{"compound": "Mg3VS4", "space_group": "P-3m1", "method": "r2SCAN+rVV10", "remark": "the magnetic order is undecided", "largest atom-resolved magnetic moment [μB]": 2.40, "spontaneous magnetization [T]": 0.09, "energy of the lowest non-ferromagnetic order relative to the ferromagnetic state [meV per magnetic atom]": -165}
{"compound": "KCu3Rh6O12", "space_group": "P-62m", "method": "r²SCAN", "remark": "the magnetic order is undecided", "largest atom-resolved magnetic moment [μB]": 0.16, "spontaneous magnetization [T]": 0.00, "spin polarization ratio at the Fermi energy (absolute value) [%]": 0.00, "energy of the lowest non-ferromagnetic order relative to the ferromagnetic state [meV per magnetic atom]": 0.0}
{"compound": "Ba2Sr3Sb3", "space_group": "P63/mcm", "method": "r2SCAN+rVV10", "remark": "the magnetic order is undecided", "largest atom-resolved magnetic moment [μB]": 0.05, "spontaneous magnetization [T]": 0.03, "spin polarization ratio at the Fermi energy (absolute value) [%]": 4}
{"compound": "CaMnSiO5", "space_group": "C2/c", "method": "B3LYP", "largest atom-resolved magnetic moment [μB]": 2.43, "spontaneous magnetization [T]": 0.00, "energy of the lowest non-ferromagnetic order relative to the ferromagnetic state [meV per magnetic atom]": -35}
{"compound": "KCa4Fe2TiSbO11", "space_group": "P21", "method": "r²SCAN", "largest atom-resolved magnetic moment [μB]": 3.84, "spontaneous magnetization [T]": 0.00, "energy of the lowest non-ferromagnetic order relative to the ferromagnetic state [meV per magnetic atom]": -148}
{"compound": "Ba2Ni2GeP", "space_group": "Cmc21", "method": "r²SCAN", "largest atom-resolved magnetic moment [μB]": 0.25, "spontaneous magnetization [T]": 0.00, "spin polarization ratio at the Fermi energy (absolute value) [%]": 0.00, "energy of the lowest non-ferromagnetic order relative to the ferromagnetic state [meV per magnetic atom]": -6}
{"compound": "Hf3Rh2Pb2", "space_group": "I4/mmm", "method": "r²SCAN", "remark": "the magnetic order is undecided", "largest atom-resolved magnetic moment [μB]": 0.07, "spontaneous magnetization [T]": 0.02, "spin polarization ratio at the Fermi energy (absolute value) [%]": 19, "energy of the lowest non-ferromagnetic order relative to the ferromagnetic state [meV per magnetic atom]": 1.5}
{"compound": "wolframite-type NiMoO4", "method": "HSE06", "largest atom-resolved magnetic moment [μB]": 1.71, "spontaneous magnetization [T]": 0.00, "energy of the lowest non-ferromagnetic order relative to the ferromagnetic state [meV per magnetic atom]": -10, "measured": "NiMoO4 (C2/m): ordered moment 1.62 μB (for Ni, 1.5 K, neutron powder diffraction)"}